Compound  Space group  Case  experiment  Method  Remark  Result
InRbS$_{2}$  C2/c, monoclinic  -  -  PBE+D3  -  heat of formation -1.00 eV/atom
GdScS3  Pnma  -  -  r2SCAN+D4  -  Gd spin moment 6.97 μ_B
Ru$_{3}$Ba$_{4}$O$_{10}$  Cmce, orthorhombic  -  ordered moment = 1 μB (for Ru, roughly, the largest, on the Ru at the trimers' ends)  vdW-DF2  -  Ru spin moment 0.94 μ_B
CuFeSe$_{2}$ (copper iron diselenide)  P-42m, tetragonal  -  -  r2SCAN0  -  calculated bandgap energy 2.38 eV
Mn$_{3}$Sm$_{2}$Sb$_{4}$S$_{12}$  C2/m, monoclinic  -  -  rVV10  -  heat of formation -0.83 eV/atom
NaInTe2  I4/mcm  -  a = 8.33 Å  SCAN  -  length of lattice vector a 8.339 Å; lattice parameter c 7.207 Å
Pt  Fm-3m  -  longitudinal speed of sound = 4.08 km/s (polycrystal), transverse speed of sound = 1730 m/s (293 K), Debye temperature = 234 K (bulk value, not surface)  vdW-DF3-opt2  -  longitudinal sound velocity 4.02 km/s; transverse sound velocity v$_{t}$ 1.62 km/s; Debye temperature 220 K
spinel ZnFe2O4  Fd-3m  on the r2SCAN+U structure  band gap = 1.9 eV (approximate value)  r2SCAN with its own U and V  -  calculated bandgap energy 3.03 eV
FeSi-type osmium monosilicide  P2$_{1}$3, cubic  -  volume = 13.22 Å³/atom (diffraction)  HSEsol  -  average volume per atom 13.1 Å³ per atom
ferroelectric lithium metaniobate  -  -  a = 5.138, c = 13.848 Å (diffraction)  GGA-PBEsol  -  length of lattice vector a 5.134 Å; lattice parameter c 13.825 Å
NbI$_{5}$ (niobium(V) iodide)  P-1, triclinic  -  a = 7.591, b = 10.322, c = 6.977 Å (X-ray diffraction, on the paper's own axes)  GGA-PBEsol  -  length of lattice vector a 6.996 Å; unit-cell parameter b 7.526 Å; lattice parameter c 10.197 Å; lattice angle α 108.95 degrees; unit-cell angle β 90.92 degrees; unit cell angle ∠(a, b) 116.41 degrees
BiAgP$_{2}$Se$_{6}$  R-3, rhombohedral  -  -  r²SCAN  -  heat of formation -0.25 eV/atom
Cu$_{3}$Ba$_{2}$NaS$_{5}$  C2/m, monoclinic  -  -  HSE06+D3  -  calculated bandgap energy 1.56 eV
Nb$_{3}$Br$_{8}$ (triniobium octabromide)  R-3m, rhombohedral  -  highest zone-centre phonon = 310 cm⁻¹ (300 K, polarized Raman scattering)  BEEF-vdW  without LO-TO splitting  highest Γ-point phonon frequency 291 cm⁻¹
K3Ta2AsSe11  Cc  -  -  revTPSS  -  heat of formation -0.77 eV/atom
RbCaF3  Pm-3m  -  -  GGA-PBE  -  heat of formation -3.45 eV/atom
gadolinium orthoferrite (GdFeO3)  -  -  saturation moment per atom = 0.0098 μB (orthoferrite, in a saturating field, weak ferromagnetic moment of canted antiferromagnet)  AM05  in its own antiferromagnetic order  total magnetic moment per atom 0.00 μ_B/atom
CdI2-type cobaltous bromide  -  -  -  r2SCAN+rVV10  in its own antiferromagnetic order  total magnetic moment per atom 0.00 μ_B/atom
α-MnS  Fm-3m  -  a = 5.223 Å (rock salt, 298 K, X-ray diffraction)  r2SCAN0  -  length of lattice vector a 5.218 Å
hexagonal niobium diboride  -  -  a = 3.086, c = 3.318 Å (AlB2 type)  SCAN  -  length of lattice vector a 3.093 Å; lattice parameter c 3.333 Å
SmNbO4  C2/c  -  -  revPBE+D3  -  average volume per atom 13.0 Å³ per atom
gamma-trigermanium tetranitride  Fd-3m, cubic  -  bulk modulus = 295 GPa (γ, spinel, equation of state)  PBE+D3  -  B$_{0}$ 225 GPa
anatase titanium(IV) oxide  -  -  formation enthalpy = -938.7 kJ/mol, or -3.243 eV/atom (298 K, NIST-JANAF thermochemical tables)  BLYP  -  heat of formation -3.19 eV/atom
In$_{2}$Na$_{2}$GeS$_{6}$  Cc, monoclinic  on the r2SCAN+rVV10 structure  band gap = 3.17 eV (powder, 298 K, UV-vis diffuse reflectance)  DD-r2SCANH with spin-orbit coupling  -  calculated bandgap energy 4.18 eV